DFT results

When unstrained S (octahedral (orthorhombic), Fddd) is measured, the density is 2.07 g/cm³ (273 K). Calculations on S [#154] (+0.75% isotropic strain within the (0001) plane) with r2SCAN+D3(BJ) yield a cell parameter a of 7.593 angstrom, a c-axis length of 4.354 angstrom, a density of 2.204 g/cm^3, a mean NN distance of 2.056 angstrom, a shortest S nearest-neighbour distance of 2.053 angstrom and a largest S–ligand distance in the first coordination shell of 2.062 angstrom.
Measurements on SnO (P4/nmm) find a = 3.796 Å (litharge type (B10)) and a density of 6.4 g/cm³ (tetragonal, PbO (red) type, X-ray). Calculations on α-SnO with PBE+D3(BJ) yield a cell parameter a of 3.838 angstrom, a c-axis length of 4.747 angstrom, a density of 6.397 g/cm^3, a mean NN distance of 2.243 angstrom, a shortest Sn nearest-neighbour distance of 2.243 angstrom and a largest Sn–ligand distance in the first coordination shell of 2.243 angstrom.
With r2SCAN, we obtain for Mg3SnSe2Te2 [#47] (uniaxial strain ε = +2.25% along [001]) a cell parameter a of 4.072 angstrom, a b lattice parameter of 5.966 angstrom, a c-axis length of 8.438 angstrom, a density of 4.899 g/cm^3, a mean NN distance of 2.888 angstrom and a shortest Mg nearest-neighbour distance of 2.818 angstrom.
When HfO2 (P21/c) is measured, a = 5.116, b = 5.172, c = 5.295 Å (on the paper's own axes) and the density is 10.108 g/cm³ (monoclinic, baddeleyite type, 298 K, X-ray density). With PBEsol, we obtain for monoclinic HfO2 [P21/c] a cell parameter a of 5.078 angstrom, a b lattice parameter of 5.157 angstrom, a c-axis length of 5.246 angstrom, a density of 10.32 g/cm^3 and a β (conventional cell) of 99.65 deg.
Calculations on AlSc2Ga3N6 (aluminum scandium gallium nitride) [#156] with PBEsol yield a cell parameter a of 3.045 angstrom, a c-axis length of 14.70 angstrom, a density of 5.768 g/cm^3, a mean NN distance of 2.124 angstrom, a shortest Ga nearest-neighbour distance of 2.117 angstrom and a largest Ga–ligand distance in the first coordination shell of 2.153 angstrom.
With rev-vdW-DF2, we obtain for PbCdSe2 (lead cadmium selenide) [#31] a cell parameter a of 4.163 angstrom, a b lattice parameter of 4.359 angstrom, a c-axis length of 12.10 angstrom, a density of 7.225 g/cm^3 and a mean NN distance of 2.748 angstrom.
With PBE+D3(BJ), we obtain for ordered AlSe0.5S0.5 [#187] (-2.4% isotropic strain within the (0001) plane) a cell parameter a of 3.549 angstrom, a c-axis length of 16.18 angstrom, a density of 3.105 g/cm^3, a mean NN distance of 2.358 angstrom, a shortest S nearest-neighbour distance of 2.311 angstrom and a largest S–ligand distance in the first coordination shell of 2.311 angstrom.
With PBE, we obtain for Co4HfZrSi4 (cobalt hafnium zirconium silicide) [#65] (at 10 GPa) a cell parameter a of 5.204 angstrom, a b lattice parameter of 9.522 angstrom, a c-axis length of 5.204 angstrom, a density of 7.958 g/cm^3, a mean NN distance of 2.340 angstrom and a shortest Zr nearest-neighbour distance of 2.843 angstrom.
Calculations on ordered In0.75Ga0.25N [#156] with PBE yield a cell parameter a of 3.486 angstrom, a c-axis length of 11.35 angstrom, a density of 6.537 g/cm^3 and a mean NN distance of 2.095 angstrom.
With r2SCAN, we obtain for InAlO3 (indium aluminum oxide) [#194] (+1.5% isotropic strain within the (0001) plane) a cell parameter a of 3.302 angstrom, a c-axis length of 11.73 angstrom, a density of 5.692 g/cm^3, a mean NN distance of 1.937 angstrom, a shortest O nearest-neighbour distance of 1.865 angstrom and a largest O–ligand distance in the first coordination shell of 1.906 angstrom.
Calculations on ordered Ge1.5Si1.5N4 [#44] (-1.5% isotropic strain within the (001) plane) with LDA yield a cell parameter a of 5.510 angstrom, a b lattice parameter of 5.534 angstrom, a c-axis length of 8.027 angstrom, a density of 5.620 g/cm^3, a mean NN distance of 1.831 angstrom and a shortest Ge nearest-neighbour distance of 1.829 angstrom.
Experiment gives unstrained GaSe (hexagonal, P63/mmc) a density of 5.03 g/cm³. Experiment gives unstrained GaSe (γ (3R), R3m) a = 3.755, c = 23.91 Å. With PBE+D3(BJ), we obtain for γ-GaSe [#160] (+3% isotropic strain within the (0001) plane) a cell parameter a of 3.886 angstrom, a c-axis length of 23.29 angstrom, a density of 4.862 g/cm^3, a mean NN distance of 2.480 angstrom, a shortest Ga nearest-neighbour distance of 2.450 angstrom and a largest Ga–ligand distance in the first coordination shell of 2.510 angstrom.
With PBE, we obtain for the Au-Cu-Sn compound AuCuSn8 [#21] (-1% isotropic strain within the (001) plane) a cell parameter a of 6.580 angstrom, a b lattice parameter of 11.59 angstrom, a c-axis length of 6.582 angstrom, a density of 8.008 g/cm^3, a mean NN distance of 2.811 angstrom and a shortest Au nearest-neighbour distance of 2.902 angstrom.
Calculations on ordered Cd0.75Zn0.25Se [#6] (uniaxial strain ε = +2.4% along [100]) with r2SCAN yield a cell parameter a of 7.131 angstrom, a b lattice parameter of 4.209 angstrom, a c-axis length of 7.335 angstrom, a density of 5.418 g/cm^3, a mean NN distance of 2.566 angstrom and a shortest Zn nearest-neighbour distance of 2.472 angstrom.
Calculations on Ba2LaTaO6 (barium lanthanum tantalum oxide) [#12] (-2% isotropic strain within the (001) plane) with PBEsol yield a cell parameter a of 10.28 angstrom, a b lattice parameter of 5.941 angstrom, a c-axis length of 6.187 angstrom, a density of 7.316 g/cm^3, a mean NN distance of 2.179 angstrom and a shortest Ta nearest-neighbour distance of 1.995 angstrom.
Calculations on Ag2TaNbO6 (silver tantalum niobium oxide) [#146] (+2% isotropic strain within the (0001) plane) with PBEsol yield a cell parameter a of 5.585 angstrom, a c-axis length of 13.53 angstrom, a density of 7.982 g/cm^3, a mean NN distance of 2.032 angstrom, a shortest Ta nearest-neighbour distance of 1.937 angstrom and a largest Ta–ligand distance in the first coordination shell of 2.074 angstrom.
Calculations on CaCdO2 [P4/mmm] with PBE yield a cell parameter a of 3.398 angstrom, a c-axis length of 4.794 angstrom, a density of 5.534 g/cm^3, a mean NN distance of 2.397 angstrom, a shortest O nearest-neighbour distance of 2.397 angstrom and a largest O–ligand distance in the first coordination shell of 2.403 angstrom.
Calculations on Hf2TiVN4 (hafnium titanium vanadium nitride) [#10] (-1.6% isotropic strain within the (001) plane) with PBE yield a cell parameter a of 5.234 angstrom, a b lattice parameter of 3.081 angstrom, a c-axis length of 5.463 angstrom, a density of 10.22 g/cm^3, a mean NN distance of 2.167 angstrom and a shortest Hf nearest-neighbour distance of 2.205 angstrom.
In the lab, LaFe4As12 (Im-3) shows a = 8.325 Å. Calculations on skutterudite LaFe4As12 with PBE yield a cell parameter a of 8.360 angstrom.
Calculations on Ga2AlP3 (gallium aluminum phosphide) [#156] (-1% isotropic strain within the (11-20) plane) with PBE yield a cell parameter a of 3.870 angstrom, a c-axis length of 9.438 angstrom, a density of 3.492 g/cm^3, a mean NN distance of 2.365 angstrom, a shortest Ga nearest-neighbour distance of 2.365 angstrom and a largest Ga–ligand distance in the first coordination shell of 2.380 angstrom.
In experiments on unstrained NbP (tetragonal, I41md), the density is 6.5 g/cm³ (298 K). In experiments on unstrained NbP (β, I41md), a = 3.34, c = 11.408 Å. With PBEsol, we obtain for NbP (niobium phosphide) [#109] (+2.25% isotropic strain within the (001) plane) a cell parameter a of 3.394 angstrom, a c-axis length of 11.07 angstrom, a density of 6.455 g/cm^3, a mean NN distance of 2.531 angstrom, a shortest P nearest-neighbour distance of 2.531 angstrom and a largest P–ligand distance in the first coordination shell of 2.559 angstrom.
Calculations on SnSi5Ge6 [#8] (uniaxial strain ε = +0.5% along [010]) with PBEsol yield a cell parameter a of 13.22 angstrom, a b lattice parameter of 4.010 angstrom, a c-axis length of 11.28 angstrom, a density of 4.266 g/cm^3, a mean NN distance of 2.415 angstrom and a shortest Si nearest-neighbour distance of 2.376 angstrom.
With PBEsol, we obtain for the Co-Pt-Ni compound CoPt2Ni [#47] (-4.5% isotropic strain within the (001) plane) a cell parameter a of 2.547 angstrom, a b lattice parameter of 3.454 angstrom, a c-axis length of 5.585 angstrom, a density of 17.16 g/cm^3, a mean NN distance of 2.547 angstrom and a shortest Ni nearest-neighbour distance of 2.547 angstrom.
Calculations on Mg2AsI [#160] (+3% isotropic strain within the (0001) plane) with PBEsol yield a cell parameter a of 4.552 angstrom, a c-axis length of 21.69 angstrom, a density of 3.205 g/cm^3, a mean NN distance of 2.638 angstrom, a shortest I nearest-neighbour distance of 2.973 angstrom and a largest I–ligand distance in the first coordination shell of 3.256 angstrom.